Simulation summary

sudburyite (palladium monoantimonide) [P63/mmc, hexagonal] by r²SCAN => heat of formation -0.43 eV atom⁻¹
dehydroxylated pyrophyllite (Al2Si4O11) by r2SCAN+rVV10 => cell volume per atom 12.8 Å³ per atom [experiment: volume 13.02 Å³/atom (diffraction)]
Ca4ZrN4 [P-1, triclinic] by diffusion Monte Carlo on cohesion (with LDA's fixed nodes) => cohesive energy E_coh from diffusion quantum Monte Carlo 4.98 eV atom⁻¹
SrMgO2 [Pnma] by r²SCAN => cell volume per atom 13.8 Å³ per atom
pseudowollastonite-type strontium metasilicate by the RPA on formation and cohesion (on r2SCAN's orbitals) => RPA energy of formation ΔEf -3.32 eV atom⁻¹, RPA cohesive energy 5.99 eV atom⁻¹ [experiment: formation enthalpy -1633.9 kJ/mol (298 K)]
La2CuAu2 [C2/m, monoclinic], (2 0 -1)-oriented surface by r²SCAN => surface formation energy 0.84 J/m²
LiBeAsO4 [R3, rhombohedral] by r²SCAN => net magnetic moment μ 0.00 μB per atom
IrSbTe [P213, cubic] by the RPA on a reaction (on r2SCAN's orbitals, with some energies from r2SCAN) (remark: with the correction of another form of a product) => energy change on decomposition with release of solid antimony (RPA) 1.02 eV per Sb atom
Mg2CoH5 [P4/nmm] by r²SCAN => cell volume per atom 8.0 Å³ per atom
BaMg4Si3 [P4/mmm, tetragonal], (1 0 1)-oriented surface by r²SCAN => surface formation energy 0.81 J/m²
MgV2O5 [Cmcm, orthorhombic], bands: r2scan, kelvin: 600 by r2SCAN+DMFT on the frontier bands at 600 K, paramagnetic => paramagnetic gap from DMFT on the frontier bands 3.4 eV, long-time local moment mz (frontier-band DMFT, PM phase) 1 μ_B
Sr4N2IBr [R-3m, rhombohedral] by HSE => calculated Eg 2.88 eV